Computed values

Formula	Space group	Case	Functional	Remark	Computed band gap [eV]	experiment
Zn2Ni2TiSiO8	Imm2	-	DFT-PBEsol	doubtful	0.91	-
HfSnO4	Cmmm	(100)-oriented surface, 13.7 Å film	HSE06@PBE	-	3.01	-
TaNbO5	Amm2	-	DFT-PBE	-	1.64	-
Pt3Hg	Pm-3m	-	DFT-PBEsol	-	0.00	-
Tl4V2O7	P-3m1	(10-10) surface, 10.5 Å film	DFT-PBE	-	2.77	-
CuPt-ordered In2PAs	R3m	(11-20) surface, 6.3 Å film	DFT-PBEsol	-	0.44	-
Bi2TeSe2	C2/m	two-dimensional crystal, 2 layers	DFT-HSE06	-	0.86	bulk Bi2TeSe2 (alloy, R-3m): band gap = 0.25 eV (ARPES at 10-80 K)
YAg2	I4/mmm	(100)-oriented surface, 5.4 Å film	PW91	-	0.00	-
Zr2Nb3Si2N3	Cm	-	DFT-PBEsol	-	0.00	-
Zr2Ag	I4/mmm	(001)-oriented surface, 11.9 Å film	DFT-r2SCAN	-	0.00	-
PbBr2	Cmce	two-dimensional crystal, 2 layers	DFT (LDA)	-	2.45	bulk PbBr2 (Pnma): band gap = 4.23 eV (from exciton spectrum)
cubic CdTe	F-43m	(110)-oriented surface, 13.9 Å film	DFT-PBEsol	-	1.22	bulk CdTe (F-43m): band gap = 1.44 eV
NaH2OCl	Cmcm	-	DFT-r2SCAN	-	5.75	-
GaBi	P4/nmm	(001)-oriented surface, 14.1 Å film	DFT-PBEsol	-	0.00	-
1T-NbS2	-	two-dimensional crystal, 5 layers	DFT-r2SCAN	-	0.00	bulk NbS2 (2H, P63/mmc): band gap = 0 eV (a metal, no gap)
TiGe2O6	C2/c	(001)-oriented surface, 7.9 Å film	DFT-PBEsol	doubtful: the gap is so narrow that the bands may be crossed or inverted	0.05	-